Calculated properties

IrNaCs2I6 (space group Fm-3m, No. 225) by r2SCAN+rVV10 => density 5.33 g/cm3, ΔE vs. competing phases 58 meV per atom, cohesive energy 2.94 eV/atom
Fe4YGe2 (space group Pnnm, No. 58) by r²SCAN => largest atomic magnetic moment 2.71 μB, magnetization 1.08 T, absolute spin polarisation at the Fermi level 13 %, ferromagnetic stabilization energy relative to the lowest competing magnetic order 17 meV per magnetic atom [experiment: ordered moment = 0.63 μB (polycrystal, for Fe, 1.5 K, neutron powder diffraction)]
TaMn2As2F3 (space group C2, No. 5) by PBE0 => largest atomic magnetic moment 3.99 μB, magnetization 0.00 T, ferromagnetic stabilization energy relative to the lowest competing magnetic order -28 meV per magnetic atom
V2KP2 (space group I4/mmm, No. 139) by r²SCAN => net spin moment 0.0 μ_B/atom
RuPr2NaO6 (space group P21/c, No. 14) by r²SCAN => max. AM spin splitting 0.12 eV, average AM spin splitting 0.020 eV, energy of the lowest non-altermagnetic order relative to the lowest altermagnetic order 0.2 meV per magnetic atom
ZrBaF6 (space group Fm-3m, No. 225) by r²SCAN => net spin moment 0.0 μ_B/atom
LiBC2N4 (space group Pc) by HSE06 => calculated Eg (direct) 7.03 eV
NpGeSi (space group Cc) by r²SCAN => largest atomic magnetic moment 3.68 μB, magnetization 0.00 T, absolute spin polarisation at the Fermi level 0.0 %, ferromagnetic stabilization energy relative to the lowest competing magnetic order -25 meV per magnetic atom